Calculated properties

Crystal & Space group & Method & Elastic constant C33 [GPa] & Elastic constant C44 [GPa] & Elastic constant C66 [GPa] & measured \\
\hline
rutile GeO2 & #136 & BLYP & 473 & 120 & 206 & C33 599.4 GPa (single crystal, ultrasonics), C44 161.5 GPa (rutile structure, 298 K), C66 258.4 GPa (rutile structure, 298 K) \\
A-type La2O3 & - & rev-vdW-DF2 & 131 & 63.8 & 41.4 & - \\
alpha-BiFeO3 & - & optB88-vdW & 142 & 35.5 & 44.8 & C44 40 GPa (by acoustic pump-probe spectroscopy, on a single crystal) \\
c-BN & - & MS2 & 832 & 475 & 475 & C44 480 GPa \\